Simulation summary

| compound | space group | functional | remark | net magnetization [Bohr magnetons per atom] | experiment |
|---|---|---|---|---|---|
| rhombohedral Fr2CsAu3Bi2 intermetallic | R-3m | DFT-r2SCAN | - | 0.00 | - |
| spinel CdCr2O4 | Fd-3m | r2SCAN+U | - | 0.86 | - |
| tetragonal magnesium manganese germanide MgMn4Ge3 | P4/nmm | DFT-r2SCAN | the magnetic order is undecided | 0.26 | - |
| monoclinic magnesium ruthenium oxide Mg3RuO5 | Cc | DFT-r2SCAN | - | 0.00 | - |
| rhombohedral Ba8CeSnIr4O24 | R-3m | DFT-r2SCAN | the magnetic order is undecided | 0.00 | - |
| Al3NTe3 | P-3m1 | r2SCAN+rVV10 | - | 0.00 | - |
| triclinic ScZr2SiP2S12Cl | P-1 | r2SCAN+rVV10 | - | 0.00 | - |
| monoclinic CuMgGe3N5 | P21/c | r2SCAN+rVV10 | - | 0.00 | - |
| hexagonal InSiPS2 | P63/mmc | r2SCAN+rVV10 | - | 0.00 | - |
| orthorhombic manganese iron arsenide MnFeAs | Cmc21 | DFT-r2SCAN | - | 0.00 | - |
| LaLuV2O6 | P21 | r2SCAN+U | - | 0.00 | - |
| cubic perovskite barium cobaltite | - | DFT-r2SCAN | - | 0.65 | - |
| triclinic scandium tin boride Sc3Sn4B | P1 | DFT-r2SCAN | - | 0.00 | - |
| orthorhombic tin niobium fluoride SnNbF6 | Immm | r2SCAN+rVV10 | - | 0.00 | - |
| rhombohedral rubidium iron oxide Rb13Fe17O32 | R3 | r2SCAN+U | - | 0.05 | - |
| monoclinic aluminum ruthenium oxide AlRuO4 | P21/c | DFT-r2SCAN | - | 0.00 | - |
| trigonal rhodium vanadium sulfide RhVS3 | P3m1 | r2SCAN+rVV10 | - | 0.00 | - |
| triclinic yttrium scandium zirconium oxide YScZrO5 | P-1 | DFT-r2SCAN | - | 0.00 | - |
| tetragonal manganese distannide (MnSn2) | I4/mcm | DFT-r2SCAN | - | 0.00 | - |
| orthorhombic barium molybdenum sulfide BaMoS3 | Pnma | DFT-r2SCAN | - | 0.29 | - |
| orthorhombic barium zirconium phosphide Ba5Zr2P3 | Imma | DFT-r2SCAN | the magnetic order is undecided | 0.00 | - |
| NiPt | Pmma | DFT-r2SCAN | - | 0.64 | NiPt (disordered, Fm-3m): saturation moment per atom 0.25 μB (disordered, vibrating sample magnetometer) |
| monoclinic scandia (Sc2O3) | C2/m | DFT-r2SCAN | - | 0.00 | - |
| monoclinic AsTeO4Br | P21/m | r2SCAN+rVV10 | - | 0.00 | - |
| orthorhombic hafnium zinc phosphide HfZnP | Pnma | r2SCAN+rVV10 | - | 0.00 | - |
| triclinic Na14(Se3)(PO4)4 | P1 | DFT-r2SCAN | - | 0.00 | - |
| monoclinic strontium chromium osmium oxide Sr2CrOsO6 | P21/m | r2SCAN+U | - | 0.00 | Sr2CrOsO6 (R-3): saturation moment per atom 0.022 μB (polycrystal, 4.5 K, vibrating-sample magnetometry up to 35 T) |
| triclinic sodium strontium nickel oxide NaSr5Ni5O15 | P1 | r2SCAN+U | - | 0.04 | - |
| rhombohedral HfNbWFe3 intermetallic | R3m | DFT-r2SCAN | - | 0.00 | - |
| α-molybdenum(VI) oxide | Pnma | r2SCAN+rVV10 | - | 0.00 | - |
| tetragonal Nb4W5Bi intermetallic | P4/m | DFT-r2SCAN | - | 0.00 | - |
| Hg2TeSe | Cmmm | r2SCAN+rVV10 | - | 0.00 | - |